CoGa$_{5}$Y in P4/mmm, No. 123 by PBE -> average volume per atom 17 Å³/atom
GaInP$_{2}$ in P3m1, No. 156 by PBE+D3(BJ) -> formation energy from the elements -0.3 eV per atom
BaN$_{2}$ in I4/mmm, No. 139 by r²SCAN (remark: without LO-TO splitting) -> maximum zone-center phonon frequency (no LO-TO splitting) 1606 cm⁻¹
BaSrTi2O6 in Amm2 by WC -> formation energy from the elements -3.4 eV per atom
Au in Im-3m, No. 229 by r²SCAN -> average volume per atom 18 Å³/atom; vs observed: Au (Fm-3m): volume 16.88 Å³/atom (293 K, diffraction)
AlMnY in P4/nmm, No. 129, using the YMnSi cell parameters by r²SCAN -> near-Fermi-level density of states (DOS, window half-width ≈ 0.2 eV) 0.649 states/eV per atom, DOS spin polarization near E$_{F}$ -37.25 %, maximum local spin moment 2.966 Bohr magnetons
MoSe$_{4}$W in Pmma, No. 51, (001)-plane biaxial strain: +1%, cell clamped out of plane by HSE06@PBE -> theoretical E$_{gap}$ 1.3 eV; vs observed: Mo0.5W0.5Se2 (monolayer, P63/mmc): optical gap 1.57 eV (monolayer, 300 K, photoluminescence)
Br$_{3}$Cs$_{2}$F$_{3}$GaTl in R3m, No. 160 by PBE -> mass density 4.746 g/cm3, average nearest-neighbour interatomic distance 2.672 angstrom, a 7.436 angstrom, cell length c 18.34 angstrom, d$_{avg}$ (Br site to first-shell neighbours) 2.750 angstrom